Simulation summary

EAM (force field) gives hcp metallic silver (0001) [P6_3/mmc] (11.8 Å film) a surface energy of 0.6 J/m². In experiments on Ag (Fm-3m), the mean surface energy is 1.12 J/m² (solid at melting point). LDA gives WZ aluminium arsenide (10-10) (10.4 Å film) (remark: doubtful: it includes the strain energy of another functional's geometry) a surface energy of 0.8 J/m². PBE predicts that corundum-type divanadium trioxide [R-3c] has a volume of 10 Å³ per atom. Experiment gives it a volume of 9.88 Å³/atom (diffraction). PBE predicts that AgInMg6 [P4/mmm] has a density of 3.537 g/cm³, a mean distance to the nearest neighbour of 3.074 Å and a mean distance from Ag to its 12 nearest neighbours of 3.084 Å. PBE+D3(BJ) gives a freestanding sheet of Bi2OS2 [P4/nmm] (2 layers) a hole mass (harmonic mean over directions) of 0.107 m_e. rev-vdW-DF2 predicts that MoReS2Se2 [Cm] (remark: doubtful: it includes the strain energy of another functional's geometry) has a formation energy of -0.6 eV per atom. r2SCAN gives ordered Ga0.25Al0.75As (010) [Cm] (8.0 Å film) an ionization energy of 5.7 eV. PBEsol gives a freestanding sheet of BiBr3 (bismuth(III) bromide) an electron affinity of 4.2 eV.